Computed values

δ′-niobium mononitride by PBEsol → B_0 343 GPa [measured: NbN (hexagonal epsilon, P63/mmc): bulk modulus 373 GPa (ceramic, 300 K, ultrasonic measurements)]
Co1 Ge1 Ni1 Si1 (Pmc21), +1.5% uniaxial strain along [010] by PBEsol → density of electronic states g(E) within roughly 0.2 eV on either side of the Fermi level 0.344 states/eV per atom, strain-induced change in total energy 1.334 meV per atom, stress along the uniaxial loading direction (positive for tension) 2.330 GPa
ordered Sc0.5Al1.5BN3 (P3m1) by GW (G0W0 from PBE) → calculated E_g 3.9 eV
CoPt2NiAl4 (Pm), on the lattice of CoPt2NiSi4 by PBE → density of electronic states g(E) within roughly 0.2 eV on either side of the Fermi level 0.491 states/eV per atom
TiCu intermetallic (C2/m) by PBE → density of electronic states g(E) within roughly 0.2 eV on either side of the Fermi level 1.245 states/eV per atom, spin polarization near the Fermi level 0.57 %, largest atomic spin magnetic moment 0.514 Bohr magnetons
WSi2 (P6/mmm) by WC → density of electronic states g(E) within roughly 0.2 eV on either side of the Fermi level 0.412 states/eV per atom, mean Fermi velocity ⟨v_F⟩ 8.245 10⁵ m/s, ΔE relative to P6222 614.0 meV per atom
Zr3AlN (zirconium aluminum nitride) (Cmcm), -0.5% biaxial strain in the (001) plane by SevenNet-0 (machine-learned potential) → strain-induced change in total energy 0.545 meV per atom, average in-plane stress (tensile positive) -0.988 GPa
MgHg2Te3 (magnesium mercury telluride) (I-4m2), -2.4% uniaxial strain along [110], other dimensions held by PBEsol → average nearest-neighbour interatomic distance 2.780 angstrom, smallest first-neighbour distance of magnesium 2.763 angstrom, maximum first-shell Mg–neighbour separation r_max 2.763 angstrom
CrCo2Al intermetallic (Fm-3m) by PBEsol → cell volume per atom 11 Å^3/atom
wurtzite indium(III) phosphide by GFN1-xTB (tight binding) → Voigt–Reuss–Hill shear modulus 25.72 GPa, E_Hill 68.50 GPa, energy relative to zinc blende 12.64 meV per atom, Poisson's ratio (Voigt–Reuss–Hill average) 0.331, Vickers hardness predicted by an empirical model 3.884 GPa, isotropic aggregate V_P 4.744 km/s [measured: InP (F-43m): shear modulus 34 GPa, Young's modulus 86 GPa, microindentation hardness 540 kgf/mm², longitudinal speed of sound 5.16 km/s; InP (zincblende, F-43m): Poisson's ratio 0.37 (single crystal, 300 K, stress and strain within (111) plane, derived from measured elastic constants, ultrasound velocity)]
CuZr intermetallic (Cm), -3% biaxial strain in the (010) plane by PBEsol → maximum first-shell Zr–neighbour separation r_max 3.190 angstrom, strain perpendicular to the (010) plane 3.032 %
C3 Pb3 Sn2 Ti2 (R3m) by r2SCAN → density of electronic states g(E) within roughly 0.2 eV on either side of the Fermi level 0.443 states/eV per atom, spin polarization near the Fermi level 45.15 %, largest atomic spin magnetic moment 1.494 Bohr magnetons